Calculated properties

As measured, TiO2 (P42/mnm) has a volume of 10.39 Å³/atom (300 K, diffraction). Within PBE, cubic TiO2 (space group Fd-3m, #227) is found to have an atomic volume of 25 Å³ per atom. Within PBEsol, BeCd3S2Se2 (space group P3m1) (-0.5% biaxial strain in the (11-20) plane) is found to have an atomic volume of 24 Å³ per atom. trigonal TaW2Mo2C5 (space group P3m1, #156) (strained +1.5% in shear between [1-100] and [0001]) was studied in PBE, where its ⟨dNN⟩ equals 2.189 Å, its smallest first-neighbour distance of molybdenum equals 2.163 Å and its largest Mo–ligand distance in the first coordination shell equals 2.233 Å. orthorhombic K2CaFeF7 (space group Imma, #74) was studied in r2SCAN, where its net spin moment equals 0.5 μ_B/atom. Within PET-OMat-S+D3(BJ) (machine-learned potential), trigonal SnPt2S6 (space group P-3m1, #164) (remark: without LO-TO splitting) is found to have a highest phonon wavenumber at q = 0 (without LO–TO splitting) of 354 cm^-1. cubic Ba2ZnMoO6 (space group Fm-3m, #225) ((001) plane strained biaxially by -0.75%) was studied in HSE06@PBE, where its calculated Eg equals 4.1 eV. In experiments on Fe (Im-3m), the volume is 11.64 Å³/atom (10 K, diffraction). bcc Fe (space group Im-3m, #229) was studied in PBE, where its atomic volume equals 11 Å³ per atom. InGaAl5As7 (space group Cm) (+2% uniaxial strain along [010]) was studied in GFN1-xTB (tight binding), where its atomic volume equals 23 Å³ per atom. Within PBEsol, monoclinic Ga4Al4P3As5 (space group Pm, #6) (uniaxial [010] strain of +1.6%) is found to have a lattice parameter a of 6.786 Å, a b lattice parameter of 4.004 Å, a c of 12.93 Å, a volumetric mass density of 4.038 g/cm^3, a ⟨dNN⟩ of 2.401 Å and a smallest first-neighbour distance of phosphorus of 2.364 Å. Within optB88-vdW, orthorhombic AuO2 (space group Fmmm, #69) (Fmmm form 1 as input geometry) is found to have a calculated Eg of 0.0 eV. Within LDA, orthorhombic TiNiIn (space group Amm2, #38) (fixed TiNiAl cell) is found to have a ⟨dNN⟩ of 2.372 Å and a ⟨dNN⟩ (In site, 12-fold coordination) of 2.687 Å. 2H-InCuO2 (space group P63/mmc) (at 3 GPa) was studied in LDA (VWN), where its electron band mass equals 0.47 mₑ.